spinel CdCr2S4 in Fd-3m / AM05 / lattice constant a 10.166 Å; vs experiment: a = 10.247 Å (cubic spinel, 300 K, X-ray diffraction)
FeB-type LaSi in Pnma / LAK / lattice constant a 8.532 Å / lattice constant b 4.051 Å / lattice constant c 6.148 Å; vs experiment: a = 8.38, b = 3.99, c = 6.02 Å (diffraction, on the paper's own axes)
orthorhombic cesium lead tribromide / vdW-DF2 (remark: it relaxed far from the starting structure) / lattice constant a 8.742 Å / lattice constant b 12.060 Å / lattice constant c 8.193 Å; vs experiment: a = 5.874 Å (perovskite, on the paper's own axes)
alpha-Bi2O3 in P21/c / HSE06 / lattice constant a 5.840 Å / lattice constant b 8.412 Å / lattice constant c 7.555 Å / cell angle β 113.17 degrees; vs experiment: a = 5.849, b = 8.166, c = 7.51 Å (monoclinic alpha, P21/c setting, on the paper's own axes)
TmIn3 in Pm-3m / B3LYP / lattice constant a 4.666 Å; vs experiment: a = 4.561 Å (ordered Cu3Au type)
chalcopyrite AgFeSe2 in I-42d / r2SCAN / lattice constant a 5.914 Å / lattice constant c 10.972 Å
Tl2SeO4 (thallium(I) selenate) in Pnma, no. 62 / vdW-DF-cx / lattice constant a 7.952 Å / lattice constant b 5.921 Å / lattice constant c 10.995 Å; vs experiment: a = 7.927, b = 6.086, c = 10.934 Å (291 K, diffraction, on the paper's own axes)
B3 beryllium sulphide / PBEsol / lattice constant a 4.838 Å; vs experiment: a = 4.85 Å (zincblende, 298 K)
URu2Si2 in I4/mmm, no. 139 / r²SCANh / lattice constant a 4.164 Å / lattice constant c 9.543 Å; vs experiment: a = 4.121 Å (ThCr2Si2 type)
chromium aluminium carbide MAX phase / revPBE / lattice constant a 2.863 Å / lattice constant c 12.791 Å; vs experiment: a = 2.862, c = 12.832 Å (Cr2AlC type)
RhSi (rhodium monosilicide) in P21/c, no. 14 / optB86b-vdW / lattice constant a 4.596 Å / lattice constant b 4.586 Å / lattice constant c 5.590 Å / cell angle β 115.39 degrees; vs experiment: a = 4.588, b = 4.568, c = 5.535 Å (on the paper's own axes)
Heusler Ni2VSn in Fm-3m, no. 225 / revPBE / lattice constant a 6.101 Å; vs experiment: a = 6.035 Å (diffraction)